Computed values

cubic cesium silver indium bromide, lattice fixed to that of Cs2AgBiBr6 by r2SCAN (remark: doubtful) -> νH 0.410
LiAg7 (Fm-3m) by r2SCAN -> νH 0.336, polycrystalline longitudinal sound velocity 3.812 km s⁻¹, transverse wave speed cT in a polycrystalline solid 1.894 km s⁻¹, ΘD (elastic) 246.1 K
CdTe (cadmium telluride) by PBEsol -> νH 0.348, polycrystalline longitudinal sound velocity 3.213 km s⁻¹, transverse wave speed cT in a polycrystalline solid 1.552 km s⁻¹, ΘD (elastic) 160.0 K; vs measured: Poisson's ratio 0.41 (zincblende), longitudinal speed of sound 3.35 km/s (zincblende), transverse speed of sound 1.7 km/s (zincblende, 300 K), Debye temperature 163 K (sphalerite, 0 K)
Pt (Fm-3m) by PBEsol -> νH 0.394, polycrystalline longitudinal sound velocity 4.201 km s⁻¹, transverse wave speed cT in a polycrystalline solid 1.757 km s⁻¹, ΘD (elastic) 240.1 K; vs measured: Poisson's ratio 0.39, longitudinal speed of sound 3.96 km/s (298 K), transverse speed of sound 1730 m/s (293 K), Debye temperature 225 K (fcc, 298 K)
wurtzite zinc sulfide, -1% isotropic strain within the (11-20) plane by PBEsol -> νH 0.323, polycrystalline longitudinal sound velocity 5.484 km s⁻¹, transverse wave speed cT in a polycrystalline solid 2.805 km s⁻¹, ΘD (elastic) 350.9 K; vs measured: unstrained ZnS (F-43m): transverse speed of sound 2.78 km/s (from the shear modulus and density); unstrained ZnS (P63mc): Poisson's ratio 0.31 (single crystal); unstrained ZnS (phase not stated): Debye temperature 315 K; unstrained ZnS (β, F-43m): longitudinal speed of sound 5.51 km/s
ZnTe (zinc telluride) by PBEsol -> νH 0.298, polycrystalline longitudinal sound velocity 3.830 km s⁻¹, transverse wave speed cT in a polycrystalline solid 2.053 km s⁻¹, ΘD (elastic) 224.9 K; vs measured: Poisson's ratio 0.31, longitudinal speed of sound 3.8 km/s (298 K), Debye temperature 223 K
cubic rubidium sulfide, P = 6 GPa by PBEsol -> νH 0.426, polycrystalline longitudinal sound velocity 3.680 km s⁻¹, transverse wave speed cT in a polycrystalline solid 1.317 km s⁻¹, ΘD (elastic) 142.7 K
NaCl-type rubidium iodide by PBE -> νH 0.280, polycrystalline longitudinal sound velocity 2.172 km s⁻¹, transverse wave speed cT in a polycrystalline solid 1.200 km s⁻¹, ΘD (elastic) 106.4 K; vs measured: Poisson's ratio 0.303 (rock salt, 298 K, Hill average of measured single-crystal constants, ultrasonic pulse), longitudinal speed of sound 2.245 km/s (298 K), transverse speed of sound 1.2 km/s (at 298 K), Debye temperature 103 K (0 K)
B1 sodium hydride, P = 6 GPa by PBEsol -> νH 0.236, polycrystalline longitudinal sound velocity 6.926 km s⁻¹, transverse wave speed cT in a polycrystalline solid 4.070 km s⁻¹, ΘD (elastic) 594.8 K
β-silicon carbide, P = 20 GPa by PBEsol -> νH 0.222, polycrystalline longitudinal sound velocity 12.71 km s⁻¹, transverse wave speed cT in a polycrystalline solid 7.599 km s⁻¹, ΘD (elastic) 1180 K; vs measured: SiC (3C, F-43m) at ambient pressure: Debye temperature 1200 K (300 K); SiC (F-43m) at ambient pressure: Poisson's ratio 0.2 (chemical vapour deposited); SiC (cubic, F-43m) at ambient pressure: longitudinal speed of sound 11.2 km/s; SiC (phase not stated) at ambient pressure: transverse speed of sound 7.5 km/s (ceramic, 298 K, hot-pressed)
rock-salt CsBr (Fm-3m) by PBE -> νH 0.288, polycrystalline longitudinal sound velocity 2.216 km s⁻¹, transverse wave speed cT in a polycrystalline solid 1.209 km s⁻¹, ΘD (elastic) 108.8 K; vs measured: CsBr (CsCl structure, Pm-3m): longitudinal speed of sound 2.464 km/s (polycrystal, derived from elastic constants and density, VRH average), Debye temperature 149.5 K (from elastic constants, near 0 K); CsBr (CsCl type, Pm-3m): transverse speed of sound 1.413 km/s (single crystal, 286 K, Hill average of single-crystal constants, ultrasonic pulse); CsBr (phase not stated): Poisson's ratio 0.256 (polycrystal, 80 K, Hill average computed from single-crystal elastic constants)
CsCl-type PdCa (Pm-3m) by PBE -> νH 0.334, polycrystalline longitudinal sound velocity 3.901 km s⁻¹, transverse wave speed cT in a polycrystalline solid 1.946 km s⁻¹, ΘD (elastic) 231.9 K
Li2O (lithium oxide) (Fm-3m) by PBE -> νH 0.168, polycrystalline longitudinal sound velocity 9.207 km s⁻¹, transverse wave speed cT in a polycrystalline solid 5.818 km s⁻¹, ΘD (elastic) 943.1 K
LaPb3 (Pm-3m), P = 4 GPa by PBEsol -> νH 0.313, polycrystalline longitudinal sound velocity 3.155 km s⁻¹, transverse wave speed cT in a polycrystalline solid 1.646 km s⁻¹, ΘD (elastic) 182.1 K
MgO (magnesium oxide) by PET-OMAD-S (machine-learned potential) -> νH 0.192, polycrystalline longitudinal sound velocity 9.657 km s⁻¹, transverse wave speed cT in a polycrystalline solid 5.963 km s⁻¹, ΘD (elastic) 928.4 K; vs measured: Poisson's ratio 0.18 (cubic), longitudinal speed of sound 9.708 km/s (rock salt, 298 K, Hill average of single-crystal elastic constants, ultrasonic pulse), transverse speed of sound 6.041 km/s, Debye temperature 950 K (calorimetric, from low-temperature heat capacity)